Computed values

Within PW91, TiZrC2 (Pmmn) is found to have a density of states within about 0.2 eV of the Fermi level of 0.151 states/eV per atom. Within PBE+D3(BJ), Zn5S2Se3 (I-4m2) ((100) in-plane biaxial strain of +1.5%) is found to have a calculated smallest direct gap of 1.379 eV. Measurements on ZnS0.4Se0.6 (alloy, F-43m) find a band gap of 2.83 eV (film, optical transmittance). AsGaAl2N4 (Pm) was studied in MACE-MPA-0 (machine-learned potential), where its volume equals 12.2 Å³ per atom. Within r2SCAN, Pd6Ge2Si (P-6) ((0001) in-plane biaxial strain of +1.5%) is found to have a volume of 14.9 Å³ per atom. TaVO5 (P2/m) (at 5 GPa) was studied in BLYP (remark: doubtful), where its mean electron mass equals 0.78 electron masses. zinc blende aluminium phosphide (F-43m) ((001) in-plane biaxial strain of -1.6%) was studied in PBE+D3(BJ), where its hole mass (harmonic mean over directions) equals 0.366 m_e, its energy relative to the unstrained cell equals 4.312 meV/atom and its mean in-plane stress, positive in tension equals -2.179 GPa. Within PBE, Ca2ZrTiO6 (I4/m) (on the lattice of Sr2ZrTiO6) is found to have a calculated smallest direct gap of 2.733 eV. SnCdS2 (P4/nmm) was studied in rev-vdW-DF2, where its density equals 4.150 g/cm³, its mean distance to the nearest neighbour equals 2.664 Å, its lattice constant a equals 4.986 Å, its lattice constant c equals 9.506 Å and its mean distance from the S site to its 4 nearest neighbours equals 2.664 Å. RuWO4 (Cmmm) ((001) in-plane biaxial strain of +1.2%) was studied in PBE, where its longest distance from Ru to its first shell of neighbours equals 2.049 Å and its strain normal to the (001) plane equals -1.161 %. Within r2SCAN, RuHfN2 (P-6m2) (remark: doubtful) is found to have a mean Fermi velocity of 3.081 10⁵ m/s. W2Hf2SeTe7 (P3m1) was studied in MACE-MPA-0 (machine-learned potential) (remark: doubtful: it includes the strain energy of another functional's geometry), where its energy of formation equals -0.41 eV per atom. Co4HfZrSi4 (Cmmm) was studied in r2SCAN, where its density of states within about 0.2 eV of the Fermi level equals 0.457 states/eV per atom.